Simulation summary

Crystal & Symmetry & System & Method & Remark & Calculated band gap [eV] & measured \\
\hline
NaYF4 & R-3m & on the lattice of NaInF4 & GW (G0W0@PBE) & - & 10.80 & - \\
SiSe2 & P3121 & - & r2SCAN & - & 2.03 & SiSe2 (phase not stated): band gap 2.4 eV \\
1T-PtSe$_{2}$ & P$\bar{3}$m1 & +0.5% biaxial strain parallel to (0001) & r2SCAN & - & 0.00 & PtSe2 (1T, P-3m1): band gap 0.62 eV (film, bilayer, scanning tunneling spectroscopy) \\
Ga2SbAs & P-4m2 & +2.25% shear strain between [100] and [001] & LDA & doubtful: the gap is so narrow that the bands may be crossed or inverted & 0.07 & unstrained GaAs0.5Sb0.5 (alloy, F-43m): band gap 0.81 eV \\
CoFe & Cmmm & +2.25% uniaxial strain along [001], other dimensions held & LDA & - & 0.00 & unstrained CoFe (phase not stated): band gap 0 eV (metallic, no gap) \\
cubic perovskite PbSnO$_{3}$ & Pm$\bar{3}$m & - & GW (G0W0@PBE) & - & 2.19 & PbSnO3 (Fd-3m): band gap 2.8 eV (powder, UV-vis diffuse reflectance) \\
W2Mo2Se3Te5 & P3m1 & +2% uniaxial strain along [0001], other dimensions held & HSE06@PBE & - & 0.93 & - \\
Pb2BiNbO6 & P4/mmm & at 2 GPa & revTPSS & - & 0.00 & - \\